First-principles data

We ran WC on intermetallic Hf4PdIn (P2/m, monoclinic) and found that its mean density of states in a window of roughly ±0.4 eV centred on E_F is 0.787 states/eV per atom.
When Bi2InO4F (C2/m, monoclinic) is calculated with PBEsol, the average volume per atom is 13.9 Å3/atom.
When K2TlAsBr6 (R3) is calculated with SevenNet-l3i5 (machine-learned potential), the Hill-averaged shear modulus G_H is 4.70 GPa, the VRH Young's modulus is 12.23 GPa, the elastic stiffness constant C11 is 18.44 GPa, the elastic stiffness constant C12 is 9.41 GPa, the elastic stiffness constant C13 is 6.67 GPa and the elastic stiffness constant C33 is 12.88 GPa.
We ran r2SCAN50 on AgInTe2O8 (C2/m, monoclinic) and found that its theoretical lowest direct band-gap energy E_dir is 5.560 eV.
When intermetallic W4Nb3Mo (Cm, monoclinic) (biaxially strained by +1.5% in the (001) plane) is calculated with r2SCAN+D3(BJ), the mean density of states in a window of roughly ±0.2 eV centred on E_F is 0.475 states/eV per atom, the E(ε) − E(0) is 9.172 meV atom⁻¹ and the mean in-plane stress (negative in compression) is 5.916 GPa.
As measured, SrPbO3 (Pnma) has a band gap of 1.76 eV (optical). We ran r2SCAN on SrPbO3 (strontium lead oxide) (C2/m, monoclinic) and found that its theoretical band gap is 1.26 eV.
When TaVC2 (Pmmn) is calculated with r2SCAN, the B_0 is 315 GPa.
When K4HgSb2 (potassium mercury antimonide) (R-3m, rhombohedral) is calculated with r2SCAN+rVV10 (remark: doubtful: it includes the strain energy of another functional's geometry), the formation energy per atom is -0.54 eV atom⁻¹.
When Y3Zn2Al (C2/m) is calculated with HSE06, the theoretical band gap is 0.00 eV.
When intermetallic AgZrPd2 (P4/mmm, tetragonal) is calculated with PBEsol (remark: without LO-TO splitting), the highest-frequency Γ mode without LO–TO splitting is 207 cm⁻¹.
We ran HSE06 on MgPb2S3 (magnesium lead sulfide) (P3m1, trigonal) and found that its average volume per atom is 30.4 Å3/atom.
We ran PET-MAD-S 1.6 (machine-learned potential) on MgLiN (magnesium lithium nitride) (P4_2/mmc, tetragonal) and found that its formation energy per atom is -0.63 eV atom⁻¹.
We ran WC on LiInSnTe3Se (P1, triclinic) and found that its harmonic mean of the directional hole effective masses is 0.252 m_0.
We ran r2SCAN on intermetallic MnWV4 (I-4m2, tetragonal) and found that its net spin moment is 0.30 μB per atom.
We ran GW (G₀W₀@r2SCAN) on Mg3Cd3Se2Te4 (P3m1, trigonal) and found that its theoretical band gap is 2.05 eV.
When BaLa2SnO6 (barium lanthanum tin oxide) (R3, rhombohedral) (constrained to the SrLa2SnO6 lattice) is calculated with PBEsol (remark: without LO-TO splitting), the highest-frequency Γ mode without LO–TO splitting is 599 cm⁻¹.
We ran rSCAN on intermetallic HfRu2In (Fm-3m, cubic) (remark: doubtful: it includes the strain energy of another functional's geometry) and found that its formation energy per atom is -0.50 eV atom⁻¹.
We ran PBEsol on Cu2TaNbO6 (copper tantalum niobium oxide) (C2/m, monoclinic) and found that its B_0 is 52 GPa.
We ran PBEsol on V2S3 (vanadium sulfide) (R-3c, rhombohedral) (at 6 GPa) and found that its mean density of states in a window of roughly ±0.2 eV centred on E_F is 0.408 states/eV per atom.
When MgLa2HfO6 (R-3) is calculated with r2SCAN, the a-axis lattice constant is 5.718 angstrom, the lattice constant c is 13.75 angstrom, the density ρ is 7.377 g cm⁻³ and the mean nearest-neighbor separation is 2.125 angstrom.
We ran HSE06 on intermetallic SrLi2PtPb (I4mm, tetragonal) and found that its mean density of states in a window of roughly ±0.2 eV centred on E_F is 0.302 states/eV per atom.
When In2Ga5AlAs8 (indium gallium aluminum arsenide) (P3m1, trigonal) is calculated with HISS+SOC, the theoretical lowest direct band-gap energy E_dir is 0.893 eV.
When Sc2InY2N5 (C2/m) is calculated with vdW-DF-cx, the average volume per atom is 12.8 Å3/atom.
We ran WC on AgGaSiSe4 (I-4) and found that its average volume per atom is 23.8 Å3/atom.
When SbRuO3 (R3c, rhombohedral) is calculated with SOGGA11, the Debye temperature from elastic constants is 417.1 K.
We ran rSCAN on ordered Si0.5Ge0.5 (P6_3/mmc, hexagonal) and found that its mean density of states in a window of roughly ±0.2 eV centred on E_F is 0.343 states/eV per atom, its Fermi velocity averaged over the Fermi surface is 11.64 10⁵ m/s and its total energy per atom referenced to the zinc-blende (B3) structure is 449.2 meV atom⁻¹.
We ran optB88-vdW on intermetallic CaLaCd2 (Fm-3m, cubic) (constrained to the CaLaRh2 lattice) and found that its mean density of states in a window of roughly ±0.2 eV centred on E_F is 0.568 states/eV per atom and its Fermi velocity averaged over the Fermi surface is 5.579 10⁵ m/s.
We ran r2SCAN on Fr3CsBr4I4 (Amm2, orthorhombic) and found that its CBM effective mass is 0.91 m_0.
We ran HSE06 on ErFe2Si2 (erbium iron silicide) (I4/mmm, tetragonal) (biaxially strained by +1% in the (001) plane) and found that its spin polarization near the Fermi level is -1.70 % and its largest on-site spin moment is 2.989 μB.
In experiments on Cu2SnS3 (Cc) at ambient pressure, the volume is 20.11 Å³/atom (diffraction). When Cu2SnS3 (copper tin sulfide) (Imm2, orthorhombic) (at 6 GPa) is calculated with BEEF-vdW, the average volume per atom is 19.5 Å3/atom.
When SnGe5 (tin germanide) (Imm2, orthorhombic) (biaxially strained by +1.5% in the (010) plane) is calculated with LDA, the average volume per atom is 24.1 Å3/atom.
When Sc3VP4 (scandium vanadium phosphide) (P3m1, trigonal) is calculated with HISS, the mean density of states in a window of roughly ±0.2 eV centred on E_F is 0.063 states/eV per atom.